Simulation summary

| crystal | symmetry | system | method | remark | result | measured |
|---|---|---|---|---|---|---|
| trigonal La3Pb2Ga | P-3m1 | - | DFT (PBEsol) | - | computed electronic band gap 0.00 eV | - |
| triclinic Au2InAlS2Se2 | P1 | - | MACE-MPA-0 (machine-learned potential) | - | G_VRH 12.01 GPa; E_VRH 30.35 GPa; polycrystalline Poisson's ratio ν (Hill average) 0.263; longitudinal wave speed c_L in a polycrystal 2.479 km/s; polycrystalline shear wave velocity 1.405 km/s; θ_D from the mean sound velocity 157.3 K | - |
| monoclinic MnWPt10 | C2/m | - | PBEsol+SOC | not the ground state | largest on-site spin moment 3.781 μ_B; magnitude of the largest atomic orbital magnetic moment 0.038 μ_B | - |
| triclinic FeN4 (iron tetranitride) | P-1 | - | r2SCAN meta-GGA | - | V/N 7.5 Å^3/atom | - |
| monoclinic ZnGeO3 (zinc metagermanate) | C2/m | - | PET-OMat-S (machine-learned potential) | - | average κ_L at 300 K 6.448 W/m-K; orientation-averaged phonon thermal conductivity at 300 K for isotopically pure material 6.521 W/m-K | - |
| Nb2Ru | P4/mmm | - | DFT (PBEsol) | - | cell parameter a 3.185 angstrom; lattice parameter c 9.538 angstrom; density 9.845 g/cm^3; mean NN distance 2.745 angstrom; Nb–neighbour distance averaged over the 8 closest atoms 2.760 angstrom | - |
| orthorhombic Ba2SnS4 | Ama2 | - | r2SCAN-L | - | formation energy -1.64 eV/atom | - |
| CaAu2Al | P63/mmc | - | SOGGA | - | V/N 20.0 Å^3/atom | - |
| ZrMoNiSi3 | Amm2 | - | DFT (PBEsol) | - | bulk elastic modulus 162 GPa | - |
| β-platinum(IV) oxide | Pnnm | ε_[001] = -1.5%, uniaxial | WC | - | minimum optical phonon frequency ω_min at the Γ point (imaginary modes negative) 180.3 cm-1 | - |
| orthorhombic TaNbGe | Fmmm | ε_[001] = +1%, uniaxial | r2SCAN meta-GGA | without LO-TO splitting | top zone-centre optical mode 298 cm-1 | - |
| LaTiIr2Ga | I-4m2 | - | optB86b-vdW | - | V/N 19.2 Å^3/atom | - |
| orthorhombic MgTiZnGa | Pmmm | - | r2SCAN meta-GGA | - | λ_e-ph 0.194; electron mean free path at 300 K 11.43 nm | - |
| rhombohedral Cd2Hg3Te5 | R3m | biaxially strained by -2% in the (0001) plane | r2SCAN meta-GGA | without LO-TO splitting | top zone-centre optical mode 156 cm-1 | - |
| tetragonal LaSbO4 (lanthanum orthoantimonate) | I4_1/a | - | SevenNet-l3i5+D3(BJ) (machine-learned potential) | - | V/N 14.3 Å^3/atom | - |
| orthorhombic TiPdGe | Pnma | - | DFT (PBEsol) | - | bulk elastic modulus 170 GPa | - |
| cubic Zn6SnO8 | Fm-3m | - | DFT (PBEsol) | - | minimum optical phonon frequency ω_min at the Γ point (imaginary modes negative) 59.70 cm-1; double refraction (n_e − n_o) 0.000 | - |
| orthorhombic LaCN2F | Cmcm | - | DFT (PBEsol) | - | average high-frequency dielectric constant 4.435; direction-averaged n(0) 2.106 | - |
| hexagonal ScAgO2 | P6_3/mmc | at 4 gigapascals | WC | - | computed electronic band gap 2.15 eV | ScAgO2 (R-3m) at ambient pressure: optical gap = 3.8 eV (powder, diffuse reflectance) |
| Rb2TiBr2Cl4 | I4/mmm | - | DFT-LDA | doubtful: it includes the strain energy of another functional's geometry | formation energy -1.93 eV/atom | - |
| tetragonal Zr2AgAl | P4/mmm | ε_[110] = +1.5%, uniaxial | DFT (PBEsol) | - | V/N 18.9 Å^3/atom | - |
| rhombohedral Ti3N4 (titanium(IV) nitride) | R-3m | - | HSE06 hybrid DFT | - | computed E_g (direct) 0.626 eV; harmonic average of the effective mass of holes over crystal directions 0.275 m0 | - |
| hexagonal MnAu5 | P-62m | at 3 gigapascals | MACE-MPA-0 (machine-learned potential) | - | V/N 17.4 Å^3/atom | - |
| triclinic WSCl4 (tungsten thiotetrachloride) | P-1 | at 1.5 gigapascals | MVS | - | computed E_g (direct) 2.136 eV | - |
| orthorhombic Ti2N2O | Cmc2_1 | - | r2SCAN meta-GGA | - | θ_D from the mean sound velocity 433.1 K | - |
| tetragonal Ti4TaIr3 | I4/mmm | - | PET-OMat-S (machine-learned potential) | - | c44 77.47 GPa; polycrystalline Poisson's ratio ν (Hill average) 0.336; longitudinal wave speed c_L in a polycrystal 4.824 km/s; polycrystalline shear wave velocity 2.399 km/s; θ_D from the mean sound velocity 321.8 K | - |
| tetragonal AuInI4 | I-4 | at the lattice parameters of AgInI4 | r2SCAN+rVV10 | - | computed electronic band gap 1.97 eV | - |
| monoclinic Sn4CO | P2/m | - | r2SCAN meta-GGA | - | minimum optical phonon frequency ω_min at the Γ point (imaginary modes negative) -176.2 cm-1 | - |
| tetragonal Ba2Sr4ZrO8 | I4/mmm | - | SevenNet-0 (machine-learned potential) | - | G_VRH 42.12 GPa; E_VRH 108.1 GPa; highest Γ-point phonon frequency of the simulation cell 542.8 cm-1; energy of mixing ΔE_mix (reference states: Sr6ZrO8 and Ba6ZrO8, both in space group Fm-3m) 37.74 meV per atom; polycrystalline Poisson's ratio ν (Hill average) 0.283; longitudinal wave speed c_L in a polycrystal 5.340 km/s | - |
| thortveitite (Sc2Si2O7) | C2/m | at 12 GPa | r2SCAN meta-GGA | - | cell parameter a 6.428 angstrom; lattice constant b 8.235 angstrom; lattice parameter c 4.604 angstrom; density 3.594 g/cm^3; mean NN distance 1.687 angstrom; minimum first-shell distance around Sc 2.047 angstrom | Sc2Si2O7 (C2/m): a = 6.503, b = 8.498, c = 4.682 Å (structure refinement, on the paper's own axes); Sc2Si2O7 (C2/m) at ambient pressure: density = 3.39 g/cm³ |
| rhombohedral Nb2Ru3Co | R-3m | at the lattice parameters of Nb2Fe3Co | HSE06 hybrid DFT | - | electronic density of states near the Fermi level (within about 0.2 eV) 0.885 states/eV per atom | - |
| orthorhombic MgPb4S5 | Immm | - | r2SCAN meta-GGA | - | formation energy -0.84 eV/atom | - |